First-principles data

Crystal & Space group & Case & Theory & Remark & Result & observed \\
\hline
Ti$_{3}$Ru$_{2}$Cu & P4/mmm & - & HSE06 & - & theoretical energy gap 0.0 eV & - \\
La$_{2}$Ir$_{3}$AgGa$_{4}$ & P$\bar{4}$m2 & neutral La antisite on the Ga site (La$_{Ga}$) (site 2 of 3), 30-site supercell & optB88-vdW & - & near-Fermi-level density of states (DOS, window half-width ≈ 0.4 eV) 0.625 states/eV per atom & - \\
Pd$_{6}$ZnSi(100) & I4/mmm & 4.0 Å thick & r2SCAN+rVV10 & - & work function Φ 5.0 eV & - \\
Ti$_{6}$InSb$_{2}$(10$\bar{1}$0) & P$\bar{6}$2m & 12.5 Å thick & MACE-MPA-0 (machine-learned potential) & - & surface energy 1.4 J/m² & - \\
RuNi$_{3}$Cu$_{2}$(11$\bar{2}$0) & P3m1 & 6.3 Å thick & PBEsol & - & work function Φ 4.6 eV & - \\
SrAl4O7 & C2/c & Cu substituting for Al (site 2 of 2), 1 in 16 & PBEsol & - & total spin moment per cell 2 μB; max. atomic spin moment m$_{s}$ 0.878 μB & - \\
Sc3ZnN & R-3c & (10-10) surface, 5.3 Å film & HSE06 & - & theoretical energy gap 0.0 eV & - \\
La2Ni2Ga & P4/mbm & (100) surface, 10.8 Å film & PBEsol & - & work function Φ 2.6 eV & - \\
Cr$_{2}$Ag$_{2}$SbS$_{6}$(010) & C2/m & 16.1 Å thick & LDA+U & - & max. atomic spin moment m$_{s}$ 3.022 μB & - \\
Bi$_{2}$SSe$_{2}$ & R3m & 2D sheet, 3L & TASK & doubtful & ionization potential (IP) 6.6 eV & - \\
stibnite Sb$_{2}$S$_{3}$ & - & substitutional Hf impurity at the Sb site (Hf$_{Sb}$) (3-fold site), site fraction 1/16 & HSE06+D3(BJ) & doubtful: it includes the strain energy of another functional's geometry & substitutional energy -2.9 eV & - \\
B$_{7}$N$_{5}$P$_{2}$ & R3m & substitutional Si impurity at the B site (Si$_{B}$) (site 5 of 7), dopant: Si, 14.3% & PBEsol & - & near-Fermi-level density of states (DOS, window half-width ≈ 0.4 eV) 0.111 states/eV per atom & - \\
fcc Ir & Fm$\bar{3}$m & Cr at a substitutional site (Cr$_{Ir}$), site fraction 1/27 & r2SCAN & - & near-Fermi-level density of states (DOS, window half-width ≈ 0.4 eV) 0.814 states/eV per atom & - \\
Sr$_{2}$Pd$_{4}$Zn$_{3}$In & P$\bar{4}$m2 & - & OFR2 & - & near-Fermi-level density of states (DOS, window half-width ≈ 0.4 eV) 0.384 states/eV per atom & - \\
VCoSi & P6$_{3}$mc & substitutional Zr impurity at the vanadium site (Zr$_{V}$), site fraction 1/12 & r2SCAN & - & substitutional energy -0.3 eV & - \\
Ti$_{4}$C$_{3}$O(11$\bar{2}$0) & R$\bar{3}$m & 6.1 Å thick & MS0 & - & work function Φ 3.5 eV & - \\
Sr$_{3}$Mg$_{2}$(110) & P4/mmm & 11.8 Å thick & r2SCAN & - & surface energy 0.5 J/m² & - \\
MgYAu2 & P63/mmc & (10-10) surface, 8.0 Å film & r2SCAN+SOC & doubtful & near-Fermi-level density of states (DOS, window half-width ≈ 0.2 eV) 0.649 states/eV per atom & - \\
Y$_{5}$RuCu$_{4}$(110) & P4/mmm & 7.2 Å thick & r2SCAN & - & surface energy 1.3 J/m² & - \\
L10 NiPt & P4/mmm & substitutional Si impurity at the Pt site (Si$_{Pt}$), site fraction 1/16 & GAM & doubtful: it includes the strain energy of another functional's geometry & substitutional energy -2.1 eV & - \\
KHO(010) & P2$_{1}$/c & 7.9 Å thick & r2SCAN & - & E$_{vac}$ − E$_{CBM}$ 0.7 eV & - \\
Nb$_{12}$Mo$_{3}$W & I4/mmm & - & r2SCAN & - & theoretical energy gap 0.0 eV & - \\
W$_{6}$PtNi & P4/mmm & neutral Ni antisite on the Pt site (Ni$_{Pt}$), 32-site supercell & PBEsol & - & near-Fermi-level density of states (DOS, window half-width ≈ 0.4 eV) 0.809 states/eV per atom & - \\
HfZrTiS6 & - & Cl incorporated on the S sublattice (Cl_{S}) (next to 2 Hf and 1 Zr) in a sheet, 5.56% Cl doping & HSEsol & doubtful: the k-mesh, or the interpolation on it, may be too coarse & E$_{vac}$ − E$_{CBM}$ 5.1 eV & - \\
In4Ga4PSb7 & Pm & neutral P-on-Sb antisite (site 4 of 7), 32-atom cell, from the pure elements & PBEsol & - & E$_{f}$ -0.1 eV & - \\
Rh$_{3}$Si(101) & I4/mcm & 4.3 Å thick & HSE06 & - & near-Fermi-level density of states (DOS, window half-width ≈ 0.2 eV) 0.716 states/eV per atom & - \\
MgZn$_{4}$S$_{4}$Se(100) & Imm2 & 5.8 Å thick & HSE06 & - & E$_{vac}$ − E$_{CBM}$ 3.1 eV & - \\
AuInSn & P6$_{3}$mc & substitutional Zn impurity at the Au site (Zn$_{Au}$), site fraction 1/8 & r2SCAN & - & substitutional energy 0.6 eV & - \\
Ti$_{2}$V$_{2}$C$_{3}$N & R$\bar{3}$m & - & SevenNet-l3i5 (machine-learned potential) & - & Voigt–Reuss–Hill shear modulus 159.0 GPa; VRH Young's modulus 403.2 GPa; elastic stiffness coefficient c$_{11}$ 481.1 GPa; elastic stiffness coefficient c$_{12}$ 170.6 GPa; elastic stiffness coefficient c$_{13}$ 208.7 GPa; elastic stiffness coefficient c$_{33}$ 472.0 GPa & Ti2V2C3N (alloy, Fm-3m): Young's modulus 450 GPa (sound velocity) \\
Ca3Pt4Si2 & C2/m & (010) surface, 4.2 Å film & optB88-vdW & - & near-Fermi-level density of states (DOS, window half-width ≈ 0.2 eV) 0.473 states/eV per atom & - \\
MgSc$_{3}$In$_{2}$(10$\bar{1}$0) & P$\bar{3}$m1 & 12.9 Å thick & r2SCAN+D3(BJ) & - & surface energy 1.5 J/m² & - \\
Zr$_{6}$C$_{5}$O & C2/m & neutral C vacancy (V$_{C}$) (site 2 of 3), 36-site supercell & HSE06 & - & near-Fermi-level density of states (DOS, window half-width ≈ 0.4 eV) 0.186 states/eV per atom & - \\